KAsF6 (P-31c) was studied in HSE06 hybrid DFT, where its average volume per atom equals 18.5 Å^3/atom. Experimentally, KAsF6 (R-3) has a volume of 14.17 Å³/atom (291 K, diffraction).